Calculated properties

Within HSE06, Mg5SeS4 (I4/mmm) is found to have a calculated band gap Eg of 3.52 eV.
monoclinic AuCaSr3 (No. 8) was studied in r2SCAN, where its calculated band gap Eg equals 0.00 eV.
monoclinic GePo2O6 (No. 14) was studied in an optimally tuned hybrid with spin-orbit coupling, where its calculated band gap Eg equals 4.58 eV.
Within HSE06, orthorhombic BaS3 (No. 41) is found to have a calculated band gap Eg of 2.11 eV. In experiments on BaS3 (P-421m), the band gap is 2.51 eV (nanostructure, diffuse reflectance).